DFT results

With rev-vdW-DF2, we obtain for an ultrathin sheet of ordered Sn0.5Ge0.5Se (+2% uniaxial strain along a shortest lattice vector) (remark: doubtful) an electron affinity of 3.9 eV.
Calculations on 8H-SiC (+0.8% uniaxial strain along [1-100]) with GGA-PBE yield a mean electron effective mass of 0.38 m_e. In the lab, unstrained SiC (α, wurtzite, P63mc) shows an electron mass of 0.6 m_e.
With AM05, we obtain for Pt4SiGe3 (R3) (on the lattice of Ni4SiGe3) a density of states at the Fermi level of 0.250 states/eV per atom.
Calculations on CrO3 (No. 40) (+3% uniaxial strain along [100]) with PBE+D3(BJ) (remark: doubtful) yield a mean electron effective mass of 4.97 m_e.
Calculations on Fe4N (No. 221) (on the lattice of V4N) with GGA-PBEsol yield a mean distance to the nearest neighbour of 2.110 Å and a mean distance from the Fe site to its first shell of neighbours of 2.486 Å.
Calculations on TiTaW2 (No. 164) (+2% uniaxial strain along [11-20]) with GGA-PBEsol yield a volume of 16 Å³/atom.
With GGA-PBEsol, we obtain for CaZrC4 (No. 2) (+3.6% biaxial strain in the (001) plane) a lattice constant a of 3.642 Å, a lattice constant b of 4.056 Å, a lattice constant c of 6.214 Å, a density of 3.800 g/cm³, a mean distance to the nearest neighbour of 1.666 Å and a shortest distance from Zr to its first shell of neighbours of 2.284 Å.
Calculations on cubic BaTiO3 (No. 221) with DFT-LDA yield a volume of 12 Å³/atom. In experiments on it, the volume is 13.14 Å³/atom (298 K, diffraction).
With DFT-LDA, we obtain for CdZnSeTe (No. 25) a lowest optical phonon at the zone centre (negative if imaginary) of 43.88 cm⁻¹.
With r2SCANh, we obtain for M'-type DyTaO4 (remark: not the ground state) a largest spin moment on one atom of 4.939 μB.
Calculations on SrZrO3 (No. 221) (at 20 GPa) with GW (G₀W₀@PBE) yield a theoretical smallest direct gap of 5.350 eV.
Calculations on ordered In0.5Sc0.5N (No. 156) (+1% uniaxial strain along [1-100]) with GGA-PBEsol (remark: doubtful) yield a hole mass (harmonic mean over directions) of 0.599 m_e.
With GGA-PBEsol, we obtain for Hf2TiSiO8 (No. 119) (+2.4% shear strain between [110] and [001]) a mean distance to the nearest neighbour of 1.778 Å, a shortest distance from Hf to its first shell of neighbours of 2.062 Å and a longest distance from Hf to its first shell of neighbours of 2.344 Å.
Calculations on rock-salt AgCl (No. 225) (started as rocksalt) with GGA-PBEsol yield a mean electronic relative permittivity of 5.470, a long-wavelength refractive index (mean over directions) of 2.339 and a birefringence (extraordinary less ordinary index) of 0.000. In the lab, it shows an electronic permittivity of 3.97 and a refractive index of 2.002 (high-frequency electronic limit, n infinity).
Calculations on YRu2Si2 (I4/mmm) (at 12 GPa) with r²SCAN (remark: without LO-TO splitting) yield a highest zone-center phonon frequency of 461 cm-1.
With GGA-PBEsol, we obtain for Co3Mn (Pm-3m) (remark: doubtful) a volume of 10 Å³/atom.